First-principles data

Task: estimate the r2SCAN+rVV10 result for the reaction [C2H2N3]* + Ru(EtCp)2 → EtCp* + [C2H2N3]Ru(EtCp) (Ru(EtCp)2 = bis(ethylcyclopentadienyl)ruthenium) at a full inhibitor layer of 1,2,4-triazole (bound by triazole + NH2* → C2H2N3* + NH3; 3.4 per nm²) on non-crystalline Si<sub>3</sub>N<sub>4</sub> with 4.3 surface NH<sub>2</sub> and 4.3 surface NH per square nanometer (simulation cell cross-section 1.16 nm²) (remark: not checked against measurements; from a constrained structure, not a true saddle; its edge-sharing tetrahedra may be unusually reactive; one patch of a glass that a learned potential made; the slab has a lower form).
Answer: E<sub>TS</sub> − E(separated reactants) 4.14 eV and activation barrier from the adsorbed state 5.03 eV

Task: estimate the DFT (r2SCAN) result for interstitial C paired with interstitial H (C<sub>i</sub>–H<sub>i</sub>) in diamond cubic elemental silicon (total magnetization (μB): 0 for q = +1, 1 for q = 0) (remark: such barriers missed their lab check, and real ones can be far lower).
Answer: classical hole-capture energy barrier from the crossing of the configuration-coordinate curves, initial charge 0 0.05 eV

Q: What does r2SCAN+rVV10 give for a single Mo adatom on Mo(110) with Au in a quarter of its top layer (remark: the adatom is metastable, as it's lower once it enters or rearranges the surface; the added element's arrangement is assumed)?
A: The adatom–Mo bond length (shortest) at the most stable site is 2.36 angstrom, the height h at the preferred adsorption site, above the top atom of the clean surface is 1.41 angstrom, the Bader charge in the ground-state adsorption site is 0.08 e and the size of the adatom's Hirshfeld spin moment at its lowest-energy binding site is 0.00 μ_B.

Task: estimate the DFT (r2SCAN) result for a Sn substitutional on Ni (SnNi) in nickel monoaluminide (NiAl) [No. 221] (remark: not checked against measurements; may not be converged with the cell's size).
Answer: formation energy above that of the most favorable Sn site, at the Ni-rich extreme where the formation energy of a native defect falls to zero 3.20 eV, formation energy above that of the most favorable Sn site, at the Al-rich extreme where the formation energy of a native defect falls to zero 1.15 eV and relative formation energy of Sn (most stable site = 0) at chemical potentials midway between the two limits 2.17 eV

Q: What does HSE06 (relaxed in HSE06) give for interstitial H in amorphous InGaZnO4 (168-atom sample no. 4) (remark: a learned potential made the glass; not checked against measurements; the RPA puts such levels lower in energy)?
A: The position of the (+1/-1) defect level below the bottom of the conduction band (energetically most favourable site for each charge, hydride centres only at -1) is -0.86 eV and the +1/-1 transition level depth below the conduction band edge, from the global-minimum site of each charge state is -0.57 eV.

Task: estimate the optB88-vdW//PBE0-D3(BJ) result for the gas-phase reaction RuCl3 → RuCl2 + Cl (remark: not checked against measurements; spin-orbit coupling is treated only roughly).
Answer: reaction enthalpy Δ<sub>r</sub>H at T = 298 K 291.7 kJ mol⁻¹

Task: estimate the rev-vdW-DF2 result for CH<sub>3</sub>* → CH<sub>2</sub>* + H* on the Si-terminated NbSi<sub>2</sub>(10-12) surface (remark: this method missed its lab check; the barrier may be too low, as DFT didn't follow the whole path).
Answer: forward barrier E<sub>a</sub>,fwd, referenced to the adsorbed reactant 0.91 eV

Task: estimate the ωB97X-D3(BJ) result for the reactant complex (RC) for MoCl<sub>5</sub> + Si(NH<sub>2</sub>)<sub>4</sub> → Mo(NH<sub>2</sub>)Cl<sub>4</sub> + SiCl(NH<sub>2</sub>)<sub>3</sub> in the gas phase (doublet; second reactant: a molecular model of an amino group; surface modeled: silicon nitride).
Answer: ΔS with respect to the free reactants at 298 K and 1 bar -179.4 J/(mol K), q<sub>Hirshfeld</sub> (first reactant fragment) -0.17 e and total spin population on the atoms of the first reactant 1.00

Q: What does rev-vdW-DF2 give for an ordered monolayer of the thiol C18H38S (R-SH → RS* + H*, R = octadecyl, H* on a surface anion) on bare rutile SnO2(110) (2-molecule cell, 3.11 molecules/nm²) (remark: this kind of calculation missed its lab check; sensitive to the slab's thickness)?
A: The adlayer thickness from the outermost atom of the uncoated surface to that of the adsorbates, disregarding hydrogen is 13.1 angstrom.

Q: What does r2SCAN+rVV10 give for the reaction [C4H9S]* + Hf(OtBu)4 → OtBu* + [C4H9S]Hf(OtBu)3 (Hf(OtBu)4 = tetrakis(tert-butoxo)hafnium) at a full inhibitor layer of butanethiol (bound by BuSH + OH* → C4H9S* + H2O; 3.3 per nm²) on amorphous HfO<sub>2</sub> surface with an OH density of 6.7 nm⁻² (simulation cell cross-section 1.19 nm²) (remark: not checked against measurements; one patch of a glass that a learned potential made; the separated products may be too high)?
A: The reaction energy between isolated reactants and isolated products is 0.29 eV.

Task: estimate the DFT (r2SCAN) result for polar orthorhombic (Pca21) ZrO2 with La on 6.25% of the cation sites and compensating vacancies on 1.56% of the O sites ((111) film at -3% biaxial strain, one quasi-random Zr30La2O63 cell) (remark: not checked against measurements).
Answer: average low-frequency dielectric constant at constant strain 33.1, out-of-plane static relative permittivity of the film, strain-clamped 34.1, ε<sub>∞</sub> (mean) 4.97, ε<sub>aa</sub>(0) at fixed strain, a being the long axis 21.9, low-frequency dielectric constant along [010], clamped cell 28.5 and static dielectric constant along the polar c axis at fixed strain 49.0

Q: What does HISS give for a Ru substitutional (RuGe) in diamond-cubic germanium (total magnetization (μB): 0 for q = 0, 1 for q = -1) (remark: the carrier changes its orbital on the way; from an extrapolated curve; such barriers missed their lab check, and real ones can be far lower)?
A: The classical electron-capture energy barrier from the crossing of the configuration-coordinate curves, initial charge 0 is 0.01 eV and the classical hole-capture energy barrier from the crossing of the configuration-coordinate curves, initial charge -1 is 0.74 eV.

Task: estimate the transition-state theory on ωB97M-V//r2SCAN+rVV10 with a CCSD(T) cluster correction result for the reaction O-SiH2I* + H2O + H2O → O-SiH2(OH)* + HI + H2O (co-reactant's ligand exchange; following O-H* + SiH2I2 → O-SiH2I* + HI; the grafted Si is bonded to one O of the surface) on α-cristobalite SiO<sub>2</sub>(101) surface with a single-silanol density of 4.9 nm⁻² (periodic surface cell, 1.63 nm²) (remark: r2SCAN+rVV10 missed its lab check on barriers; a higher saddle may lie on the way; the products lie above the transition state).
Answer: log10(k/s⁻¹) from an intermediate at 100 °C 7.9, log10(k/s⁻¹) from an intermediate at 200 °C 9.2, log10(k/s⁻¹) from an intermediate at 300 °C 10.1 and log10(k/s⁻¹) from an intermediate at 400 °C 10.7

Task: estimate the DFT-PBEsol result for orthorhombic rhodium monosilicide.
Answer: lattice parameter along the a axis 5.5383 angstrom, b lattice parameter 3.0615 angstrom and unit cell dimension c 6.3683 angstrom
Measurements on RhSi (Pnma) find a = 5.553 Å (powder, on the paper's own axes).

Q: What does RPBE on r2SCAN+rVV10 geometries give for single Cu atom on S-deficient freestanding monolayer 1T-SnS<sub>2</sub>, with a closest pair of S atoms removed from the top and bottom surfaces (remark: not checked against measurements)?
A: The through-plane migration barrier across the sheet from the landing site is 0.86 eV.

Task: estimate the r2SCAN+rVV10//rev-vdW-DF2 result for iPr-dad adsorbed on Co/Si-terminated CoSi(100) (iPr-dad: 1,4-diisopropyl-1,4-diazabutadiene) (remark: the same calculation in rev-vdW-DF2 missed its lab check; the energy of spin polarization is rev-vdW-DF2's; the slab's lower magnetic state isn't used).
Answer: adsorption energy E<sub>ads</sub> (negative = bound) -3.16 eV and formation energy (gas-phase references: CH<sub>4</sub>, NH<sub>3</sub>, H<sub>2</sub>) 6.24 eV

Task: estimate the HSE06//r2SCAN+rVV10 result for 4H-SiC(0001), with one OH on each top Si atom (remark: an idealized termination; a thin slab's edges, which may be those of its other face).
Answer: valence band maximum relative to vacuum -6.27 eV and vacuum-aligned conduction band minimum -2.91 eV

Task: estimate the transition-state theory on r2SCAN+rVV10 result for a single Ru adatom on the Ta(110) surface alloy with 25 at.% Pt in the outermost layer (remark: not checked against measurements; the added element's arrangement is assumed; the prefactor is assumed, and may be tenfold off).
Answer: exchange rate per path with a surface atom at 25 °C 0.0041 s⁻¹, exchange rate per path with a surface atom at 100 °C 3.8 s⁻¹, exchange rate per path with a surface atom at 250 °C 9200 s⁻¹ and exchange rate per path with a surface atom at 400 °C 690000 s⁻¹

Task: estimate the r2SCAN ΔSCF on r2SCAN+rVV10 geometries result for a C atom (in C8H8O2Ru; bonded to O and Ru, and to 3 Ru of the surface; one of 2 alike) of reacted tricarbonyl(1,3-cyclohexadiene)ruthenium (split into C8H8O2Ru (on Ru) and CO (on Ru)) on clean (0001) surface of ruthenium (0.99 nm⁻² coverage) (remark: not checked against measurements; other products may be lower).
Answer: core-level C 1s binding-energy shift (relative to C bonded to O and Ru in gaseous Ru(chd)(CO)3, after adding the adsorbate-free surface's work function) -2.75 eV, initial-state part of the C 1s shift (relative to C bonded to O and Ru in gaseous Ru(chd)(CO)3, after adding the adsorbate-free surface's work function) 0.41 eV and final-state (screening) part of the C 1s shift (relative to C bonded to O and Ru in gaseous Ru(chd)(CO)3, after adding the adsorbate-free surface's work function) -3.16 eV

Q: What does B3LYP-D4/C-PCM with no outer waters give for aqueous [Pd(C2O4)(H2O)2] (square planar, singlet, ligand bound by 2 carboxyl O; ligand, in any protonation state: oxalate)?
A: The distance from the most positive H to its bonded O atom is 0.974 angstrom, the zero-point vibrational energy is 202.8 kJ mol⁻¹ and the coordination number of palladium is 4.

Task: estimate the hybrid DFT (HSE06) result for WS<sub>2</sub> (2H, freestanding monolayer, 2% biaxial tension) with N in place of one S atom (remark: not checked against measurements).
Answer: E<sub>form</sub> (neutral) relative to the isolated N<sub>2</sub> molecule and α-S 2.19 eV

Task: estimate the rev-vdW-DF2 result for Ni(CH2CHCH)Cp adsorbed on Ni-terminated δ-Ni2Si(100) (axes b < a < c) (remark: this method missed its lab check).
Answer: formation energy referenced to solid Ni and gas-phase CH<sub>4</sub> and H<sub>2</sub> 7.00 eV

Task: estimate the RPBE on rescaled r2SCAN geometries result for an isolated [100] nanowire with a diameter of 0.55 nm, made of aluminium (Al) [No. 225] (6 atoms per period) (remark: this method missed its lab check on elements' work functions; partly reconstructed from the ideal cut).
Answer: electron work function 3.71 eV

Q: What does hybrid DFT (HSE06) give for a vacancy on the Si sublattice paired with interstitial F (V<sub>Si</sub>–F<sub>i</sub>) in zinc-blende Si<sub>0.5</sub>Ge<sub>0.5</sub> (ordered alloy, total magnetic moment 2 μB for q = -1 and 1 μB for q = -2) (remark: the same atoms are lower as another defect; the spin is unsure; such barriers missed their lab check, and real ones can be far lower)?
A: The classical electron-capture energy barrier from the crossing of the configuration-coordinate curves, initial charge -1 is 0.01 eV, the activation barrier for capture of an electron at charge -1, Marcus model is 0.01 eV and the Marcus hole-capture barrier, q = -2 is 1.20 eV.

Task: estimate the transition-state theory on optB88-vdW//r2SCAN+rVV10 (no better than guessing on published processes) result for the initial uptake of dicarbonyl(methylcyclopentadienyl)(nitrosyl)molybdenum after the inhibitor (dimethylamino)trimethylsilane (100 Pa; a full layer wherever it stays) on bare Mo(110) versus amorphous Si3N4 with 4.3 NH2 and 4.3 NH per nm² (precursor at 10 Pa) (remark: r2SCAN+rVV10 missed its lab check on sticking probabilities; first steps on ideal surfaces, not a film's selectivity; one patch of a glass that a learned potential made; the slab has a lower form; this approach missed its lab check on selectivity; uptake on Mo(110) is rough).
Answer: log10 of the ratio of the uptake rate on Mo(110) to that on Si<sub>3</sub>N<sub>4</sub> at 150 °C 5.7, log10 of the ratio of the uptake rate on Mo(110) to that on Si<sub>3</sub>N<sub>4</sub> at 250 °C 4.5 and log10 of the ratio of the uptake rate on Mo(110) to that on Si<sub>3</sub>N<sub>4</sub> at 350 °C 3.8

Q: What does RPBE give for S substituting for Al at the Σ5 (310)[001] symmetric tilt grain boundary in θ-CuAl2 (one solute atom per 0.91 nm²) (remark: not checked against measurements)?
A: The Rice-Wang change in cleavage work per impurity atom (negative when embrittling), impurity left in place on cleavage is -0.67 eV.

Task: estimate the ωB97M(2)//PBE0-D3(BJ) result for the gas-phase reaction Al(CH3CH(CH2)CH3)2Cl → Al(CH3CH(CH2)CH3)(CH3CHCH2)Cl + CH3 (remark: not checked against measurements).
Answer: reaction enthalpy Δ<sub>r</sub>H at T = 298 K 333.6 kJ mol⁻¹

Task: estimate the r2SCAN + Boltzmann transport with a constant relaxation time result for B20 RhGe [P213] (r2SCAN structure) (remark: this method missed its lab check on Hall coefficients for a constant mean free path; the mean Hall coefficient's sign depends on the scattering that is assumed).
Answer: low-field ordinary Hall constant at 295 K (positive if hole-like) 13.8 ×10⁻¹⁰ m³/C

Q: What does ωB97X-D3(BJ) give for gaseous MoCl(NCMe)2⁺ (quintet, cation of: bis(acetonitrile)chloromolybdenum)?
A: The zero-point vibrational energy (ZPVE) is 2.597 eV.

Task: estimate the RPBE result for the jump of one host Si atom into a neighboring Si vacancy in HfSi2 [Cmcm] (2.39 Å jump with fractional vector 0, -0.11, -0.5, from the 4c Si site whose nearest neighbor is Si at 2.39 Å to an equivalent one) (remark: not checked against measurements).
Answer: activation barrier for the jump 0.31 eV

Q: What does r2SCAN-D4//PBE0-D3(BJ) give for the gas-phase reaction SnMe3(NHEt) → SnMe3(NH2) + C2H4 (remark: not checked against measurements)?
A: The reaction enthalpy ΔH<sub>r</sub> at T = 298 K is 66.7 kJ mol⁻¹.

Q: What does r2SCAN+rVV10 give for the reaction Si(nPr)(OMe)3 → Si(nPr)(OMe)2* + OMe* (Si(nPr)(OMe)3 = trimethoxy(propyl)silane) on hydroxylated monoclinic ZrO2(-111), with 4.5 bridging OH per nm² (1.33 nm² cell) (remark: this method missed its lab check on barriers)?
A: The E<sub>TS</sub> − E(separated reactants) is -1.63 eV.